Relaxed structures from a DFT study of C on Se's site in Bi2Se3 (R-3m)

They can include metastable forms and reference structures, such as a clean host or a free molecule. Learned potentials proposed many of the starting structures, and made any amorphous part.

A periodic cell (Bi38CSe56, charge +3, atomic moments summing to 0.6 μB), relaxed in r2SCAN+rVV10:
95
Lattice="-4.1447 9.5717 -9.76 -14.5063 3.5894 0 -4.1447 11.9646 9.76" pbc="T T T"
Bi -16.416 12.044 -7.95
Bi -12.387 11.951 -7.76
Bi -8.349 12.044 -7.806
Se -14.518 10.779 -6.279
Se -6.221 10.786 -6.292
Se -16.505 14.391 -6.333
Se -10.35 10.78 -6.218
Se -12.456 14.376 -6.23
Se -8.301 14.376 -6.21
Se -4.221 9.327 -4.6
Se -10.314 5.999 -3.498
Se -6.177 6.043 -3.457
Se -16.622 9.617 -3.474
Se -12.423 9.583 -3.49
Se -8.228 9.606 -3.451
Se -6.186 13.118 -3.468
Se -10.355 13.17 -3.481
Se -16.594 16.696 -3.453
Se -12.451 16.742 -3.48
Se -8.289 16.733 -3.476
Se -14.554 13.151 -3.447
C -4.242 9.556 -2.856
Bi -8.222 4.863 -2
Bi -8.277 11.935 -1.974
Bi -4.111 4.777 -1.906
Bi -14.497 8.389 -1.944
Bi -10.358 8.398 -1.933
Bi -12.421 11.978 -1.928
Bi -18.633 15.498 -1.864
Bi -14.518 15.536 -1.893
Bi -6.187 15.549 -1.944
Bi -10.383 15.574 -1.936
Bi -16.568 19.111 -1.889
Bi -12.426 19.113 -1.934
Bi -8.292 19.132 -1.937
Bi -6.143 8.411 -1.756
Bi -16.571 11.959 -1.818
Se -14.59 10.796 -0.055
Se -2.068 3.591 0.014
Se -12.433 7.196 -0.031
Se -8.269 7.185 0.004
Se -10.37 10.78 0.017
Se -12.432 14.346 0.039
Se -16.589 14.351 0.049
Se -18.659 17.905 0.028
Se -14.517 17.95 0.047
Se -10.366 17.947 0.017
Se -20.697 21.527 -0.012
Se -16.571 21.52 0.03
Se -10.428 3.542 0.094
Se -6.218 3.579 0.059
Se -4.159 7.177 0.054
Se -6.228 10.78 0.066
Se -12.324 21.483 0.135
Se -8.286 14.482 0.153
Bi -14.497 6.001 1.873
Bi -10.305 6.054 1.945
Bi -8.314 16.585 1.899
Bi -12.45 16.73 1.935
Bi -18.66 20.331 1.928
Bi -10.513 20.381 1.861
Bi -6.226 6.002 2.007
Bi -16.58 9.563 1.995
Bi -12.427 9.562 1.952
Bi -8.284 9.608 1.983
Bi -4.144 9.561 2.019
Bi -10.409 13.115 1.982
Bi -6.183 13.131 2.046
Bi -14.516 13.174 1.987
Bi -16.583 16.746 1.98
Bi -14.569 20.319 1.989
Se -14.5 8.361 3.494
Se -10.4 8.405 3.522
Se -12.46 11.936 3.531
Se -16.571 11.951 3.545
Se -14.496 15.546 3.533
Se -10.363 15.53 3.505
Se -6.228 15.547 3.52
Se -16.605 19.138 3.538
Se -12.439 19.158 3.498
Se -6.242 8.388 3.554
Se -8.306 11.953 3.55
Se -18.632 15.538 3.573
Se -18.646 17.943 6.245
Se -14.495 10.742 6.277
Se -10.37 10.763 6.302
Se -6.223 10.756 6.279
Se -16.564 14.333 6.272
Se -12.395 14.358 6.282
Se -8.291 14.362 6.295
Bi -14.526 13.103 7.83
Bi -10.396 13.181 7.795
Bi -6.174 13.162 7.816
Bi -16.605 16.747 7.793
Se -18.626 15.571 9.729

A periodic cell (Bi38CSe56, charge +6), relaxed in r2SCAN+rVV10:
95
Lattice="-4.1447 9.5717 -9.76 -14.5063 3.5894 0 -4.1447 11.9646 9.76" pbc="T T T"
Bi -16.468 11.869 -8.107
Bi -8.472 12.033 -7.892
Bi -12.458 11.936 -7.817
Se -14.549 10.699 -6.328
Se -10.396 10.774 -6.288
Se -12.49 14.404 -6.297
Se -8.306 14.379 -6.25
Se -4.168 7.728 -6.069
C -4.128 9.592 -6.082
Se -5.728 10.548 -6.065
Se -16.994 14.088 -6.096
Se -10.352 5.98 -3.512
Se -16.59 9.571 -3.476
Se -12.447 9.582 -3.526
Se -14.486 13.162 -3.453
Se -10.35 13.189 -3.493
Se -6.225 13.189 -3.472
Se -16.573 16.803 -3.464
Se -12.466 16.763 -3.491
Se -8.336 16.776 -3.522
Se -6.249 5.98 -3.434
Se -8.277 9.582 -3.443
Bi -8.365 4.751 -2.063
Bi -6.244 15.604 -2.054
Bi -4.129 4.8 -1.954
Bi -14.509 8.347 -2.016
Bi -10.441 8.42 -2.002
Bi -10.392 15.565 -1.997
Bi -12.452 19.145 -1.962
Bi -8.314 19.187 -1.973
Bi -16.404 11.935 -1.851
Bi -8.277 11.933 -1.942
Bi -12.369 12.002 -1.943
Bi -14.493 15.586 -1.892
Bi -18.593 15.749 -1.871
Bi -16.544 19.207 -1.942
Bi -6.378 8.273 -1.702
Se -14.628 10.819 -0.118
Se -18.677 17.824 -0.132
Se -14.492 3.609 -0.017
Se -10.377 3.583 0.031
Se -2.056 3.598 0.038
Se -12.448 7.206 -0.017
Se -8.317 7.169 0.005
Se -4.222 7.184 0.019
Se -6.253 10.733 -0.008
Se -10.358 10.763 -0.029
Se -12.441 14.342 -0.018
Se -16.593 14.353 0
Se -14.534 17.96 -0.01
Se -10.388 17.991 0.032
Se -20.73 21.546 -0.009
Se -12.443 21.543 0.027
Se -16.609 21.556 -0.006
Se -6.136 3.552 0.135
Se -8.292 14.479 0.083
Bi -14.505 6.206 1.71
Bi -10.58 20.236 1.742
Bi -10.214 6.064 1.874
Bi -12.381 9.608 1.949
Bi -10.434 13.132 1.923
Bi -14.541 13.195 1.94
Bi -8.328 16.557 1.861
Bi -16.577 16.721 1.94
Bi -12.492 16.712 1.901
Bi -14.598 20.321 1.91
Bi -6.156 6.062 2.025
Bi -16.636 9.629 1.954
Bi -4.133 9.597 1.964
Bi -8.235 9.677 1.961
Bi -6.209 13.108 1.987
Bi -18.646 20.328 1.957
Se -14.509 8.439 3.405
Se -10.367 8.371 3.44
Se -10.384 15.515 3.444
Se -12.483 19.127 3.424
Se -6.225 8.438 3.527
Se -16.587 11.992 3.499
Se -12.457 11.963 3.483
Se -8.307 11.989 3.504
Se -14.526 15.549 3.491
Se -6.228 15.503 3.452
Se -18.64 15.555 3.509
Se -16.604 19.123 3.487
Se -14.509 10.787 6.234
Se -12.438 14.347 6.233
Se -18.672 17.923 6.234
Se -10.361 10.801 6.255
Se -6.247 10.787 6.266
Se -16.604 14.358 6.251
Se -8.3 14.375 6.291
Bi -14.524 13.136 7.775
Bi -10.372 13.166 7.78
Bi -6.216 13.154 7.805
Bi -16.65 16.717 7.791

A periodic cell (Bi20CSe29, charge +6), relaxed in r2SCAN+rVV10 with forces of up to 0.25 eV/Å left:
50
Lattice="-10.3616 3.5894 0 -4.1447 -4.7858 -9.76 -6.217 -5.9823 9.76" pbc="T T T"
Bi -12.233 -2.544 -8.17
Bi -8.356 -2.334 -7.699
Se -10.394 -3.585 -6.266
Se -6.31 -3.548 -6.255
C -13.589 -1.43 -5.578
Se -12.737 0.06 -5.582
Se -14.47 -2.879 -5.333
Se -8.264 -4.846 -3.454
Se -6.136 -1.245 -3.455
Se -16.581 -4.837 -3.447
Se -12.377 -4.812 -3.412
Se -10.311 -1.287 -3.37
Bi -18.705 -6.061 -1.953
Bi -10.336 -6.097 -1.988
Bi -14.502 -5.988 -2.01
Bi -8.131 -2.466 -1.943
Bi -10.374 1.199 -1.852
Bi -6.322 -6.078 -1.794
Bi -12.24 -2.421 -1.804
Bi -4.109 -2.306 -1.729
Se -8.157 -7.159 -0.084
Se -20.705 -7.176 0.002
Se -16.621 -7.241 0.028
Se -4.074 -0.159 0.042
Se -12.385 -7.181 0.124
Se -6.21 -3.632 0.092
Se -10.45 -3.46 0.07
Se -12.422 -0.025 0.091
Se -8.237 0 0.069
Se -14.578 -3.704 0.185
Bi -10.604 -8.337 1.892
Bi -16.405 -4.725 1.916
Bi -2.195 -1.145 1.889
Bi -10.381 -1.37 1.956
Bi -14.449 -1.177 2.016
Bi -8.192 -4.885 2.078
Bi -12.422 -4.823 2.135
Bi -6.254 -1.3 2.07
Se -10.346 -6.055 3.561
Se -14.531 -5.994 3.623
Se -6.171 -6.035 3.581
Se -8.327 -2.474 3.557
Se -12.391 -2.39 3.586
Se -4.092 -2.374 3.551
Se -14.544 -3.649 6.249
Se -6.201 -3.621 6.212
Se -10.345 -3.597 6.257
Se -8.294 -7.155 6.4
Bi -12.462 -4.762 7.697
Bi -8.243 -4.734 7.813

A periodic cell (Bi38CSe56, charge +6), relaxed in r2SCAN+rVV10:
95
Lattice="-4.1447 9.5717 -9.76 -14.5063 3.5894 0 -4.1447 11.9646 9.76" pbc="T T T"
Bi -16.419 11.827 -8.293
Bi -12.403 11.943 -7.845
Bi -8.43 12.02 -7.842
Se -14.567 10.718 -6.384
Se -6.344 10.854 -6.379
Se -10.391 10.767 -6.268
Se -12.493 14.393 -6.339
Se -8.312 14.38 -6.255
C -17.745 13.014 -5.583
Se -16.86 14.478 -5.636
Se -4.123 7.996 -5.278
Se -10.377 5.988 -3.548
Se -6.264 5.961 -3.49
Se -12.465 9.589 -3.538
Se -10.339 13.176 -3.488
Se -6.21 13.17 -3.482
Se -12.451 16.741 -3.483
Se -8.323 16.753 -3.54
Se -16.583 9.531 -3.444
Se -8.249 9.569 -3.447
Se -14.458 13.141 -3.44
Se -16.555 16.818 -3.408
Bi -8.318 4.728 -2.071
Bi -6.233 15.55 -2.094
Bi -4.196 4.788 -1.952
Bi -14.473 8.327 -1.993
Bi -10.486 8.369 -2.003
Bi -8.296 11.92 -1.967
Bi -12.423 19.11 -1.952
Bi -8.331 19.161 -2.02
Bi -16.398 11.901 -1.854
Bi -12.341 11.986 -1.939
Bi -14.464 15.559 -1.871
Bi -10.373 15.591 -1.948
Bi -16.503 19.237 -1.911
Bi -18.58 15.729 -1.826
Bi -6.372 8.322 -1.749
Se -12.416 7.159 -0.065
Se -8.311 7.165 -0.053
Se -14.619 10.799 -0.123
Se -18.673 17.821 -0.121
Se -10.399 3.545 -0.019
Se -6.303 3.611 -0.029
Se -2.054 3.577 0.013
Se -4.207 7.167 0.002
Se -10.349 10.745 -0.021
Se -6.246 10.709 -0.003
Se -16.588 14.346 0.002
Se -12.427 14.342 -0.007
Se -14.514 17.958 -0.005
Se -10.353 17.964 -0.007
Se -16.598 21.547 -0.011
Se -20.712 21.552 -0.039
Se -8.274 14.48 0.094
Se -12.392 21.51 0.054
Bi -14.748 6.064 1.754
Bi -10.2 6.092 1.817
Bi -10.564 20.438 1.794
Bi -12.419 9.52 1.91
Bi -8.227 9.654 1.948
Bi -10.427 13.089 1.911
Bi -14.519 13.185 1.944
Bi -8.359 16.538 1.859
Bi -16.558 16.701 1.945
Bi -12.439 16.755 1.882
Bi -14.585 20.319 1.928
Bi -6.155 6.014 1.958
Bi -16.636 9.622 1.955
Bi -4.13 9.569 1.959
Bi -6.203 13.111 1.992
Bi -18.628 20.313 1.981
Se -10.39 8.336 3.435
Se -14.542 8.374 3.391
Se -10.374 15.495 3.441
Se -12.453 19.171 3.425
Se -6.222 8.389 3.492
Se -12.457 11.905 3.454
Se -16.572 11.971 3.496
Se -8.301 11.958 3.499
Se -18.631 15.535 3.501
Se -6.223 15.494 3.454
Se -14.486 15.552 3.471
Se -16.596 19.118 3.498
Se -14.49 10.746 6.214
Se -6.253 10.763 6.221
Se -16.595 14.333 6.204
Se -12.415 14.321 6.18
Se -18.675 17.928 6.197
Se -10.344 10.786 6.267
Se -8.304 14.367 6.281
Bi -14.519 13.115 7.692
Bi -6.202 13.136 7.746
Bi -16.626 16.734 7.716
Bi -10.397 13.201 7.77
Se -18.647 15.554 9.697

A periodic cell (Bi20CSe29, charge +6), relaxed in r2SCAN+rVV10 with forces of up to 0.13 eV/Å left:
50
Lattice="-10.3616 3.5894 0 -4.1447 -4.7858 -9.76 -6.217 -5.9823 9.76" pbc="T T T"
Bi -12.462 -2.384 -7.998
Bi -8.302 -2.353 -7.939
Se -14.493 -3.569 -6.372
Se -10.401 -3.507 -6.404
Se -12.431 -0.047 -6.423
Se -6.095 -3.511 -6.348
Se -8.286 -6.569 -5.794
Se -8.341 -4.96 -3.875
Se -12.459 -4.831 -3.675
Se -6.188 -1.096 -3.669
Se -16.685 -4.949 -3.631
Se -10.198 -1.269 -3.629
Bi -6.381 -6.181 -2.168
Bi -10.459 -6.125 -2.161
Bi -14.515 -6.05 -2.143
Bi -12.229 -2.549 -2.073
Bi -8.174 -2.281 -2.147
Bi -4.163 -2.215 -2.054
Bi -10.402 1.176 -2.082
Bi -18.745 -6.085 -2.029
Se -8.183 -7.094 -0.321
Se -10.433 -3.576 -0.281
Se -12.416 -7.211 -0.194
Se -8.243 -0.217 -0.164
Se -4.172 -0.142 -0.247
Se -16.551 -7.198 -0.114
Se -0.121 -0.099 -0.111
Se -14.513 -3.177 -0.038
Se -5.801 -3.884 0.058
Se -12.858 -0.268 0.062
C -14.504 -1.279 0.528
Bi -12.413 -4.825 1.749
Bi -10.369 -8.398 1.779
Bi -16.582 -4.866 1.792
Bi -8.206 -4.806 1.855
Bi -10.378 -1.217 1.855
Bi -6.211 -1.123 1.966
Bi -2.05 -1.117 1.977
Bi -14.498 -1.049 2.849
Se -14.501 -6.001 3.332
Se -10.353 -5.975 3.291
Se -8.309 -2.4 3.374
Se -6.344 -6.134 3.492
Se -12.349 -2.56 3.496
Se -8.299 -7.234 6.128
Se -6.238 -3.706 6.099
Se -10.383 -3.581 6.134
Se -14.62 -3.685 6.169
Bi -8.293 -4.8 7.692
Bi -12.438 -4.738 7.725

A periodic cell (Bi38CSe56, charge +6), relaxed in r2SCAN+rVV10:
95
Lattice="-4.1447 9.5717 -9.76 -14.5063 3.5894 0 -4.1447 11.9646 9.76" pbc="T T T"
Se -18.647 13.187 -9.72
Bi -6.23 8.393 -7.77
Bi -16.619 11.953 -7.818
Bi -12.411 11.959 -7.836
Bi -8.297 11.958 -7.809
Se -14.496 10.743 -6.287
Se -10.36 10.776 -6.263
Se -12.419 14.355 -6.263
Se -4.13 7.206 -6.249
Se -6.187 10.776 -6.242
Se -16.56 14.363 -6.249
Se -8.287 14.362 -6.247
Se -10.382 5.968 -3.476
Se -6.253 5.95 -3.476
Se -16.529 9.521 -3.49
Se -12.443 9.575 -3.474
Se -8.325 9.561 -3.494
Se -14.378 13.139 -3.478
Se -6.246 13.277 -3.497
Se -16.543 16.868 -3.475
Se -10.241 13.137 -3.419
Se -12.478 16.736 -3.386
Se -8.37 16.799 -3.408
Bi -16.341 11.863 -2.012
Bi -8.256 11.973 -1.951
Bi -18.64 15.846 -2.005
Bi -8.357 4.729 -1.934
Bi -12.431 4.784 -1.905
Bi -4.138 4.803 -1.93
Bi -6.446 8.238 -1.95
Bi -14.465 8.33 -1.929
Bi -10.428 8.355 -1.944
Bi -12.331 11.946 -1.896
Bi -14.448 15.597 -1.907
Bi -6.247 15.663 -1.924
Bi -16.507 19.261 -1.923
Bi -10.327 15.586 -1.805
Bi -12.422 19.221 -1.846
Bi -8.3 19.197 -1.845
Se -8.206 7.25 -0.078
Se -14.629 10.853 -0.138
Se -18.661 17.829 -0.134
Se -10.343 3.626 0.03
Se -12.41 7.212 0.016
Se -10.307 10.769 0.031
Se -12.495 14.344 0.042
Se -8.261 14.366 0.027
Se -14.577 17.924 0.026
Se -10.389 17.938 0.035
Se -20.724 21.551 0.027
Se -16.572 21.563 0.013
Se -12.432 21.554 0.031
Se -6.191 3.648 0.064
Se -2.064 3.655 0.063
Se -4.138 7.676 0.218
Se -5.808 10.539 0.211
Se -17.005 14.139 0.15
C -4.149 9.589 0.605
Bi -10.418 5.917 1.947
Bi -14.542 5.965 1.933
Bi -12.391 9.565 1.946
Bi -10.371 13.205 1.916
Bi -6.232 5.936 1.993
Bi -16.55 9.532 2.028
Bi -8.325 9.623 1.998
Bi -14.458 13.194 2.018
Bi -6.254 13.226 2.002
Bi -16.547 16.815 2
Bi -12.428 16.775 1.961
Bi -8.326 16.768 1.953
Bi -18.656 20.413 1.958
Bi -14.483 20.365 1.959
Bi -4.079 9.607 2.989
Se -14.48 8.377 3.481
Se -10.389 8.43 3.483
Se -12.43 11.994 3.481
Se -8.311 12.01 3.512
Se -14.518 15.568 3.522
Se -10.373 15.569 3.496
Se -6.221 15.57 3.481
Se -16.578 19.159 3.489
Se -12.429 19.155 3.513
Se -6.361 8.324 3.703
Se -18.688 15.821 3.747
Se -16.332 11.828 3.805
Se -14.508 10.815 6.275
Se -10.321 10.853 6.311
Se -12.442 14.348 6.29
Se -16.616 14.361 6.319
Se -18.654 17.929 6.302
Se -6.254 10.814 6.37
Se -8.279 14.479 6.365
Bi -14.516 13.182 7.84
Bi -10.379 13.212 7.895
Bi -6.194 13.199 7.916

A periodic cell (Bi38CSe56, charge +5, atomic moments summing to 0.7 μB), relaxed in r2SCAN+rVV10:
95
Lattice="-4.1447 9.5717 -9.76 -14.5063 3.5894 0 -4.1447 11.9646 9.76" pbc="T T T"
Bi -16.453 11.869 -8.064
Bi -8.452 12.045 -7.884
Bi -12.441 11.944 -7.785
Se -14.533 10.694 -6.292
Se -10.379 10.772 -6.257
Se -12.467 14.377 -6.261
Se -8.307 14.371 -6.238
Se -4.156 7.714 -6.034
C -4.132 9.582 -6.026
Se -5.737 10.537 -6.028
Se -17.008 14.084 -6.046
Se -10.326 5.992 -3.499
Se -16.592 9.568 -3.472
Se -12.423 9.567 -3.507
Se -8.263 9.602 -3.453
Se -10.361 13.173 -3.491
Se -6.218 13.175 -3.465
Se -12.47 16.748 -3.489
Se -8.33 16.763 -3.504
Se -6.218 6.004 -3.448
Se -14.533 13.143 -3.444
Se -16.605 16.751 -3.444
Bi -8.32 4.805 -2.028
Bi -14.496 8.349 -1.992
Bi -10.371 8.424 -1.968
Bi -10.409 15.546 -1.98
Bi -6.243 15.583 -2.025
Bi -8.312 19.171 -1.951
Bi -4.134 4.803 -1.948
Bi -6.152 8.408 -1.861
Bi -8.288 11.933 -1.929
Bi -12.413 11.985 -1.933
Bi -14.522 15.552 -1.89
Bi -12.468 19.127 -1.946
Bi -16.561 19.165 -1.926
Bi -16.493 11.919 -1.824
Bi -18.642 15.663 -1.833
Se -14.634 10.821 -0.111
Se -18.666 17.811 -0.111
Se -14.484 3.602 -0.003
Se -10.367 3.566 0.043
Se -2.049 3.589 0.044
Se -12.46 7.205 0.003
Se -4.197 7.172 0.039
Se -10.374 10.779 -0.008
Se -6.256 10.764 0.025
Se -16.596 14.347 0.024
Se -12.44 14.343 0.005
Se -14.529 17.948 0.012
Se -20.718 21.539 0.02
Se -16.603 21.531 0.008
Se -12.439 21.529 0.046
Se -6.14 3.539 0.143
Se -8.317 7.16 0.053
Se -8.296 14.471 0.107
Se -10.382 17.976 0.053
Bi -14.501 6.193 1.735
Bi -10.199 6.073 1.838
Bi -10.558 20.24 1.764
Bi -8.311 16.554 1.877
Bi -12.479 16.709 1.923
Bi -14.578 20.317 1.928
Bi -6.196 6.046 2.025
Bi -16.627 9.621 1.975
Bi -12.387 9.604 1.979
Bi -8.26 9.644 1.967
Bi -4.151 9.578 1.974
Bi -10.406 13.142 1.956
Bi -6.213 13.107 2.015
Bi -14.53 13.183 1.959
Bi -16.571 16.716 1.962
Bi -18.634 20.318 1.979
Se -14.512 8.425 3.453
Se -10.378 8.395 3.482
Se -6.239 8.421 3.549
Se -16.592 11.988 3.523
Se -12.451 11.967 3.522
Se -8.305 11.976 3.538
Se -18.641 15.542 3.539
Se -14.522 15.537 3.52
Se -10.381 15.527 3.49
Se -6.225 15.518 3.498
Se -16.593 19.116 3.521
Se -12.473 19.126 3.455
Se -14.513 10.771 6.252
Se -10.363 10.782 6.258
Se -6.241 10.767 6.279
Se -16.594 14.353 6.272
Se -12.432 14.361 6.26
Se -8.301 14.364 6.297
Se -18.657 17.916 6.255
Bi -14.513 13.137 7.803
Bi -10.385 13.147 7.797
Bi -6.221 13.143 7.817
Bi -16.625 16.72 7.819

A periodic cell (Bi20CSe29, charge +3, atomic moments summing to 0.6 μB), relaxed in r2SCAN+rVV10 with forces of up to 0.13 eV/Å left:
50
Lattice="-10.3616 3.5894 0 -4.1447 -4.7858 -9.76 -6.217 -5.9823 9.76" pbc="T T T"
Bi -12.354 -2.493 -7.948
Bi -8.362 -2.353 -7.898
Se -10.354 -3.602 -6.301
Se -5.777 -3.829 -6.036
Se -14.514 -3.065 -6.011
C -14.503 -1.175 -5.953
Se -12.872 -0.229 -5.997
Se -8.231 -4.783 -3.455
Se -6.211 -1.264 -3.487
Se -12.414 -4.751 -3.444
Se -16.528 -4.741 -3.444
Se -10.431 -1.214 -3.426
Bi -14.494 -5.98 -2.002
Bi -18.658 -5.95 -1.96
Bi -8.28 -2.401 -1.962
Bi -10.299 -5.985 -1.948
Bi -6.013 -5.839 -1.926
Bi -4.204 -2.627 -1.932
Bi -12.451 -2.385 -1.87
Bi -10.391 1.234 -1.917
Se -10.33 -10.735 0.016
Se -8.248 -7.142 0.033
Se -6.222 -3.609 0.033
Se -4.126 -0.039 0.006
Se -16.498 -7.246 0.137
Se -12.409 -7.165 0.058
Se -14.604 -3.631 0.109
Se -10.448 -3.47 0.07
Se -12.468 0.01 0.064
Se -8.281 0.022 0.067
Bi -10.314 -8.205 1.757
Bi -2.198 -1.254 1.794
Bi -16.505 -4.705 1.934
Bi -10.368 -1.294 1.927
Bi -12.462 -4.799 2.044
Bi -8.264 -4.773 2.024
Bi -14.507 -1.195 2.028
Bi -6.225 -1.227 1.972
Se -14.549 -5.977 3.536
Se -10.354 -5.968 3.515
Se -8.301 -2.37 3.536
Se -4.131 -2.368 3.516
Se -6.229 -5.975 3.571
Se -12.406 -2.376 3.552
Se -8.348 -7.235 6.339
Se -14.516 -3.593 6.284
Se -10.358 -3.613 6.282
Se -6.185 -3.586 6.294
Bi -12.45 -4.837 7.758
Bi -8.308 -4.832 7.867

A periodic cell (Bi38CSe56, charge +3, atomic moments summing to 0.6 μB), relaxed in r2SCAN+rVV10:
95
Lattice="-4.1447 9.5717 -9.76 -14.5063 3.5894 0 -4.1447 11.9646 9.76" pbc="T T T"
Bi -16.455 11.886 -8.039
Bi -8.418 12.019 -7.925
Bi -12.461 11.936 -7.82
Se -14.53 10.713 -6.348
Se -10.379 10.774 -6.312
Se -8.29 14.342 -6.283
Se -12.49 14.379 -6.319
Se -4.163 7.682 -6.104
Se -5.786 10.521 -6.105
Se -17.009 14.106 -6.083
C -4.148 9.576 -5.999
Se -10.309 6.002 -3.477
Se -6.189 6.033 -3.459
Se -16.611 9.625 -3.488
Se -12.415 9.592 -3.496
Se -8.26 9.633 -3.459
Se -6.2 13.13 -3.46
Se -10.383 13.188 -3.485
Se -8.303 16.741 -3.484
Se -12.471 16.752 -3.498
Se -14.549 13.14 -3.44
Se -16.634 16.716 -3.433
Bi -8.261 4.84 -2.011
Bi -4.136 4.812 -1.987
Bi -14.509 8.412 -2.006
Bi -10.334 8.434 -1.972
Bi -8.3 11.971 -1.962
Bi -6.194 15.532 -1.99
Bi -10.395 15.564 -1.988
Bi -12.464 19.137 -1.968
Bi -8.302 19.164 -1.974
Bi -6.026 8.528 -1.903
Bi -16.646 12.014 -1.887
Bi -12.449 11.989 -1.915
Bi -18.674 15.403 -1.923
Bi -14.533 15.546 -1.93
Bi -16.599 19.109 -1.91
Se -14.613 10.815 -0.107
Se -18.667 17.864 -0.057
Se -10.383 3.571 -0.005
Se -2.056 3.586 0.016
Se -12.477 7.201 -0.032
Se -8.302 7.174 0.029
Se -4.182 7.2 -0.004
Se -10.363 10.779 -0.007
Se -6.226 10.781 -0.011
Se -16.619 14.343 -0.006
Se -12.446 14.353 -0.003
Se -14.523 17.945 -0.006
Se -10.367 17.966 0.023
Se -20.735 21.55 -0.004
Se -16.605 21.539 -0.021
Se -12.432 21.535 0.011
Se -6.143 3.555 0.094
Se -8.306 14.466 0.087
Bi -14.504 6.134 1.714
Bi -10.235 6.072 1.754
Bi -8.334 16.613 1.847
Bi -10.524 20.257 1.753
Bi -16.619 9.606 1.929
Bi -12.458 9.623 1.893
Bi -10.416 13.142 1.93
Bi -14.538 13.171 1.919
Bi -16.603 16.736 1.918
Bi -12.491 16.71 1.91
Bi -18.655 20.262 1.864
Bi -14.578 20.327 1.896
Bi -6.217 6.006 2.007
Bi -8.302 9.626 1.968
Bi -4.172 9.571 1.969
Bi -6.218 13.138 1.972
Se -14.531 8.399 3.402
Se -10.398 8.385 3.404
Se -10.374 15.54 3.448
Se -6.232 15.527 3.439
Se -12.465 19.146 3.414
Se -6.24 8.397 3.518
Se -16.591 11.972 3.483
Se -12.48 11.973 3.474
Se -8.315 11.985 3.502
Se -14.527 15.542 3.476
Se -18.653 15.555 3.497
Se -16.598 19.12 3.463
Se -14.514 10.753 6.263
Se -10.382 10.762 6.274
Se -6.242 10.773 6.263
Se -16.59 14.357 6.259
Se -12.42 14.376 6.28
Se -8.305 14.365 6.277
Se -18.665 17.949 6.25
Bi -14.501 13.148 7.789
Bi -10.372 13.144 7.785
Bi -6.204 13.157 7.796
Bi -16.616 16.738 7.791
Se -18.642 15.568 9.715

A periodic cell (Bi20CSe29, charge +4, atomic moments summing to 1.2 μB), relaxed in r2SCAN+rVV10 with forces of up to 0.14 eV/Å left:
50
Lattice="-10.3616 3.5894 0 -4.1447 -4.7858 -9.76 -6.217 -5.9823 9.76" pbc="T T T"
Bi -12.36 -2.497 -7.949
Bi -8.384 -2.315 -7.866
Se -10.353 -3.588 -6.301
Se -5.746 -3.782 -6.049
Se -14.525 -3.05 -5.981
Se -12.847 -0.231 -6.007
C -14.485 -1.161 -5.934
Se -16.559 -4.784 -3.456
Se -12.398 -4.764 -3.45
Se -8.248 -4.808 -3.461
Se -6.21 -1.216 -3.493
Se -10.4 -1.231 -3.414
Bi -18.694 -5.989 -1.968
Bi -14.501 -5.977 -1.989
Bi -10.325 -6.008 -1.96
Bi -6.157 -5.955 -1.904
Bi -12.356 -2.428 -1.862
Bi -8.239 -2.411 -1.945
Bi -4.18 -2.389 -1.883
Bi -10.387 1.231 -1.892
Se -4.14 -0.156 -0.079
Se -10.335 -10.739 0.014
Se -8.171 -7.129 -0.03
Se -6.241 -3.605 0.044
Se -10.482 -3.472 0.027
Se -16.509 -7.249 0.131
Se -12.397 -7.173 0.067
Se -14.607 -3.658 0.138
Se -12.454 0.017 0.087
Se -8.288 0.013 0.061
Bi -10.32 -8.2 1.803
Bi -2.18 -1.281 1.813
Bi -16.506 -4.699 1.918
Bi -10.375 -1.273 1.939
Bi -12.447 -4.793 2.05
Bi -8.233 -4.769 2.042
Bi -14.501 -1.191 2.014
Bi -6.243 -1.247 1.985
Se -14.545 -6.019 3.531
Se -10.35 -5.967 3.526
Se -12.416 -2.376 3.55
Se -8.31 -2.381 3.549
Se -4.128 -2.375 3.516
Se -6.229 -5.98 3.568
Se -8.329 -7.189 6.329
Se -14.547 -3.609 6.257
Se -10.366 -3.595 6.278
Se -6.192 -3.596 6.259
Bi -12.476 -4.787 7.744
Bi -8.283 -4.788 7.842

A periodic cell (Bi20CSe29, charge +3, atomic moments summing to 2 μB), relaxed in r2SCAN+rVV10 with forces of up to 0.29 eV/Å left:
50
Lattice="-10.3616 3.5894 0 -4.1447 -4.7858 -9.76 -6.217 -5.9823 9.76" pbc="T T T"
Bi -12.303 -2.367 -7.96
Bi -8.264 -2.379 -7.852
Se -12.355 -0.002 -6.359
Se -10.344 -3.574 -6.331
Se -6.242 -3.58 -6.347
Se -14.494 -1.595 -4.731
Se -12.471 -4.819 -3.56
Se -6.223 -1.301 -3.578
Se -16.525 -4.788 -3.543
Se -8.245 -4.843 -3.534
Se -10.411 -1.239 -3.53
C -14.509 -1.333 -2.924
Bi -14.464 -6.004 -2.052
Bi -10.342 -6.052 -2.026
Bi -18.642 -5.98 -1.983
Bi -4.152 -2.646 -2.024
Bi -8.302 -2.42 -2.034
Bi -10.374 1.154 -1.991
Bi -6.129 -5.989 -1.922
Bi -12.556 -2.376 -1.933
Se -8.287 -0.045 -0.068
Se -16.701 -7.281 0.046
Se -12.403 -7.206 -0.036
Se -8.279 -7.208 -0.042
Se -14.468 -3.623 0
Se -6.233 -3.618 -0.024
Se -12.471 -0.04 -0.05
Se -10.347 -3.519 0.081
Se -4.035 -0.119 0.074
Bi -10.33 -8.396 1.831
Bi -10.366 -1.391 1.8
Bi -2.206 -1.153 1.824
Bi -16.525 -4.746 1.937
Bi -14.517 -1.207 1.913
Bi -6.284 -1.227 1.912
Bi -12.447 -4.882 1.97
Bi -8.267 -4.867 1.957
Se -12.438 -2.43 3.436
Se -4.179 -2.368 3.439
Se -10.342 -6.051 3.493
Se -14.509 -6.007 3.513
Se -6.197 -5.997 3.524
Se -8.332 -2.449 3.458
Se -8.307 -7.275 6.214
Se -14.5 -3.645 6.211
Se -10.381 -3.646 6.217
Se -6.219 -3.612 6.217
Bi -12.484 -4.864 7.679
Bi -8.296 -4.86 7.762
Se -16.576 -2.403 9.681
